Simulation summary

When V_{B}[0] in GaBP₂ [No. 26] (32-atom host supercell, chemical potentials taken from the elemental phases) is calculated with PBEsol+D3 (remark: doubtful: it includes the strain energy of another functional's geometry), the formation energy is 2.6 eV.
We ran r²SCAN on ordered Zr₂N₂Te₀.₇₅Se₀.₂₅ [No. 44] and found that its volume is 16 Å³/atom.
When Br_{S} (site 3 of 3) in Rb₂Ag₄S₃ [No. 12] (1/12 substitution) is calculated with PET-OMat-S+D3(BJ) (machine-learned potential), the substitution energy is -0.4 eV.
When a slab model of the (010) surface of Hf₃Pd₂NiGaAl₂ (t_film ≈ 12 Å, surface ∥ parent {10-10}_hex, Cu replacing the outermost Pd) is calculated with HSE06, the density of states within about 0.2 eV of the Fermi level is 0.424 states/eV per atom.
When the (110) Ti₈Ta surface [No. 139] (6.1 Å thick film) is calculated with optPBE-vdW, the work function is 4.2 eV.
We ran PBEsol on Sb_{Nb} in A15 Nb₃Ir (1/24 substitution) and found that its substitution energy is 0.5 eV.
We ran HSE06 on Ga substituting for In (next to 3 As, 2 In and 1 Sb) in In3AsSb2 [P1] (1 in 18) (remark: doubtful: it includes the strain energy of another functional's geometry) and found that its substitution energy is 0.0 eV.
When the (110) Rb₂NaNiF₆ surface [No. 225] (11.8 Å thick film) is calculated with r²SCAN, the mean distance to the nearest neighbour is 2.115 Å, the distance between the film's outermost nuclei is 11.20 Å and the shortest distance between two atoms is 1.779 Å.
We ran HSE12 on V2Sn [I4/mmm] and found that its density of states within about 0.2 eV of the Fermi level is 0.424 states/eV per atom and its mean Fermi velocity is 4.471 10⁵ m/s.
When Sb substituting for Se (site 1 of 4) in In3Ga3S2Se4 [P3m1] (1 in 12) is calculated with r2SCAN+D3(BJ), the lattice constant a is 3.812 Å, the lattice constant c is 24.91 Å, the mean distance from the doped site to its 3 nearest neighbours is 2.807 Å and the change in volume per atom is 0.950 %.
When ordered AlP₀.₅As₀.₅ [No. 122] is calculated with PBEsol, the bulk modulus is 79 GPa.
When the (110) Ta₅W₃ surface [No. 123] (6.8 Å thick film) is calculated with PBEsol, the surface energy is 3.0 J/m2.
When Ir_{Ta}[0] in TaIrO₄ [No. 12] (48-site supercell) is calculated with PBEsol (remark: doubtful: the moment doesn't fit the electron count, so bands are partly filled on this k-mesh), the net spin moment of the cell is 0.667 μB and the largest spin moment on one atom is 0.192 μB.
When Re_{Cu} in copper metasilicate (CuSiO₃) [No. 11] (1/6 substitution) is calculated with rev-vdW-DF2 (remark: not the ground state), the net spin moment of the cell is 7.999 μB and the largest spin moment on one atom is 3.161 μB.
We ran PET-OMat-S (machine-learned potential) on Zn_{Cd} in CdInAsS [No. 160] (1/7 substitution) and found that its substitution energy is -0.1 eV.
When Mn substituting for Zn in chalcopyrite ZnSiAs2 [I-42d] (1 in 10) is calculated with PBEsol, the net spin moment of the cell is 5 μB and the largest spin moment on one atom is 3.954 μB.
When the (112̄0) CsSrSbBr₆ surface [No. 149] (15.2 Å thick film) is calculated with r²SCAN, the surface energy is 0.1 J/m2.
As measured, bulk VB2 (P6/mmm) has a band gap of 0 eV (a metal, no gap). We ran r2SCAN+D3(BJ)-ATM on the (101̄1) AlB2-type vanadium diboride surface [No. 191] (3.9 Å thick film) and found that its computed band gap is 0.0 eV.
We ran LDA on Cuᵢ[0] in Y₅AgCu₂ [No. 140] (32-site supercell) and found that its density of states within about 0.4 eV of the Fermi level is 1.169 states/eV per atom.
We ran HSE06 on a neutral Ir vacancy (site 3 of 3) in Sc2Ir3Sn2 [R3m] (28-atom cell) and found that its density of states within about 0.4 eV of the Fermi level is 0.271 states/eV per atom.
When ordered Cd₀.₂₅Zn₀.₇₅S₀.₇₅Te₀.₂₅ [No. 8] is calculated with PET-MAD-S 1.6+D3(BJ) (machine-learned potential), the shear modulus (Hill average) is 23.19 GPa, the Young's modulus (Hill average) is 61.79 GPa, the Poisson's ratio (Hill average) is 0.332, the longitudinal speed of sound in a polycrystal is 4.354 km/s, the transverse speed of sound in a polycrystal is 2.182 km/s and the elastic Debye temperature is 257.4 K.
When K2PtI4 [P4/mmm] is calculated with MACE-MPA-0+D3(BJ) (machine-learned potential), the bulk modulus is 11 GPa.
We ran HSE06+D3(BJ) on S_{Mo}[0] (next to 5 S and 1 Se) in ordered MoS₁.₂Se₀.₈ [No. 8] (30-site supercell) and found that its computed widest gap near the Fermi level is 0.635 eV and its computed gap between filled and empty levels is 0.635 eV.
When the (010) surface of SrFeO2Cl [C2/m] (7.8 Å film) is calculated with PBEsol (remark: not the ground state), the surface energy is 0.5 J/m2.